Calculated properties

formula; symmetry; case; method; remark; result; experiment
cubic strontium fluoride; Fm-3m; -; LAK; -; heat of formation -4.3 eV per atom; formation enthalpy = -289 kcal/mol (298 K)
delta-vanadium nitride; -; -; BEEF-vdW; -; "rigidity modulus μ of the isotropic aggregate 145 GPa; Young's modulus (isotropic average) 369 GPa; effective isotropic Poisson ratio 0.273; C11 527 GPa; C12 142 GPa; C13 142 GPa"; "shear modulus = 142 GPa (NaCl type), Young's modulus = 357 GPa (NaCl type); VN (Fm-3m): Poisson's ratio = 0.256 (film, VRH average of measured elastic constants), C11 = 533 GPa (film, line-focus acoustic microscopy); VN (cubic, Fm-3m): C12 = 142 GPa (epitaxial single-crystal film on MgO(001), 2.6 um thick, SAW velocity directional variation)"
monoclinic KClO3; P21/m; -; HSEsol; -; calculated band gap 7.3 eV; band gap = 8.0 eV (reflection and photoemission yield spectra)
hexagonal Laves phase CaMg2; -; -; DFT (PBE); -; atomic volume 28 Å³/atom; volume = 28.62 Å³/atom (diffraction)
portlandite (calcium hydroxide); -; geometry optimized at the r²SCAN+rVV10 level; RPA; "Reuss's bound; only a stand-in for this quantity"; K0 30 GPa; bulk modulus = 33 GPa
Pd2Ga; Pnma; -; PET-OMATPES (a learned potential that was trained on r²SCAN), at its own relaxed structure and not DFT's; -; atomic volume 15 Å³/atom; volume = 14.43 Å³/atom (295 K, diffraction)
thorium oxytelluride; P4/nmm; -; r²SCANh; it relaxed far from the starting structure; "lattice parameter a 4.035 angstrom; c 8.974 angstrom"; a = 4.118, c = 7.549 Å (PbFCl type)
beta-K2SO4-type thallium selenate; -; -; hybrid DFT (HSE06); it relaxed far from the starting structure; calculated lowest direct bandgap 4.80 eV; -
perovskite calcium stannate; -; -; vdW-DF-cx; -; "C33 243 GPa; C44 71.9 GPa; C66 91.6 GPa"; -
AuCu3-type TmPt3; -; -; PBE0; -; atomic volume 17 Å³/atom; volume = 16.48 Å³/atom (diffraction)
zincblende indium phosphide; -; -; AM05; -; zone-center transverse-optic mode frequency ωTO 294 cm-1; zone-centre TO phonon = 307 cm⁻¹ (zincblende, 298 K)
LaVO4; P21/c; -; optB86b-vdW; -; "lattice parameter a 6.712 angstrom; cell parameter along the b axis 7.278 angstrom; c 8.384 angstrom; beta 125.79 degrees"; b = 7.276, c = 6.717 Å (monoclinic monazite, 300 K, P21/n setting, powder XRD, on the paper's own axes)
K2AgVS4; Fddd; -; PBE+U; -; calculated band gap 1.5 eV; -
A15 Nb3Ir; -; -; r²SCAN0; -; heat of formation -0.6 eV per atom; -
YAH (yttrium orthoaluminate); -; -; PBE0; -; atomic volume 12 Å³/atom; volume = 12.34 Å³/atom (diffraction)
CaF2; Fm-3m; -; hybrid DFT (HSE06); -; "top Γ-point phonon frequency ν_max with the long-range dipole-dipole (LO-TO) correction 469 cm-1; ωLO(Γ) 469 cm-1"; zone-centre LO phonon = 463 cm⁻¹ (infrared absorption)